LDA run on TiIrCoNi (Pmmm, #47) finished: density of states within about 0.2 eV of the Fermi level = 0.929 states/eV per atom, mean Fermi velocity = 2.925 10⁵ m/s, spin polarisation near the Fermi level = 4.07 %, largest spin moment on one atom = 0.224 μB
PET-OMat-S (machine-learned potential) run on NbTiAl10 (P312, #149) finished: volume = 16.3 Å³/atom
PW91 run on Ge5Si (P3m1), -1% biaxial strain in the (0001) plane finished: calculated band gap = 0.28 eV
MACE-MPA-0 (machine-learned potential) run on SrTaRu2Si2 (P4mm) (remark: without LO-TO splitting) finished: highest zone-center phonon = 331 cm-1
PBEsol run on ordered Sn0.5Ge0.5O2 (Cmmm, #65), +4.5% uniaxial strain along [100] (remark: without LO-TO splitting) finished: highest zone-center phonon = 748 cm-1
SevenNet-0 (machine-learned potential) run on NaFeSn (P6_3/mmc, #194) (remark: not the ground state) finished: volume = 20.2 Å³/atom
PBEsol run on MnRh2Lu (Fm-3m) finished: bulk modulus = 159 GPa
MS2 run on MgLa2WO6 (R-3, #148) (remark: doubtful: the gap is so narrow that the bands may be crossed or inverted) finished: calculated band gap = 0.11 eV
rigid-ion Morse (force field) run on ordered Ba0.5Ca0.5Zr0.5Ti0.5O3 (F-43m, #216) finished: volume = 13.2 Å³/atom
PBE run on NaCuI2 (P4/mmm, #123) finished: shear modulus (Hill average) = 11.02 GPa, Young's modulus (Hill average) = 28.94 GPa, elastic constant C11 = 40.84 GPa, elastic constant C12 = 17.79 GPa, elastic constant C13 = 18.69 GPa, elastic constant C33 = 40.96 GPa
MACE-MPA-0+D3(BJ) (machine-learned potential) run on ordered InCl0.25I0.75 (P3m1, #156) (remark: without LO-TO splitting) finished: highest zone-center phonon = 155 cm-1
MACE-MPA-0 (machine-learned potential) run on Mg3SnO4 (Cmmm, #65) finished: formation energy = -2.17 eV/atom
PBEsol run on HfSiO4 (F-43m, #216), on the lattice of TiSiO4 finished: mean distance to the nearest neighbour = 1.618 Å, mean distance from the Hf site to its 4 nearest neighbours = 1.854 Å
PBE0@PBE run on ordered WSe1.5Te0.5, atomically thin sheet, +2.25% uniaxial strain in its plane, at right angles to a shortest lattice vector (remark: doubtful) finished: ionization potential = 5.74 eV
PBE run on AgCrS2 (R3m, #160) finished: largest spin moment on one atom = 3.217 μB [measured: ordered moment 2.66 μB (for Cr, at 1.5 K, by neutron diffraction, on a powder)]
PET-OMat-S (machine-learned potential) run on CdZnSSe (P3m1), -0.5% biaxial strain in the (0001) plane finished: energy relative to the unstrained cell = 0.383 meV/atom, mean in-plane stress, positive in tension = -0.502 GPa
PBEsol run on LuBiIn2O6 (P-3m1, #164) finished: volume = 14.4 Å³/atom
PBE+U run on AgNiHfF7 (Cmcm) finished: largest spin moment on one atom = 1.860 μB
r2SCAN+rVV10 run on MoW3S2Se6, sheet, +2% biaxial strain in its plane (remark: doubtful) finished: electron affinity = 4.32 eV
PET-OMat-S (machine-learned potential) run on W6C5 (C2/m, #12) finished: bulk modulus = 349 GPa
rev-vdW-DF2 run on ordered WS0.25Se1.75 (P3m1, #156), +2.4% biaxial strain in the (0001) plane finished: hole mass (harmonic mean over directions) = 0.891 m_e, energy relative to the unstrained cell = 15.80 meV/atom, mean in-plane stress, positive in tension = 5.099 GPa
PBE run on GeSi7 (P-43m), -2% uniaxial strain along [111] finished: energy relative to the unstrained cell = 4.566 meV/atom, uniaxial stress, positive in tension = -3.479 GPa
PBEsol run on ordered MgAl0.5Ga1.5O4 (R-3m, #166) finished: formation energy = -2.45 eV/atom
PBEsol run on HfSiSe (P4/nmm, #129), on the lattice of HfSiS (remark: doubtful: differences from other cells or methods may come from unequal k-meshes, smearings or other settings) finished: lowest optical phonon at the zone centre (negative if imaginary) = 107.7 cm⁻¹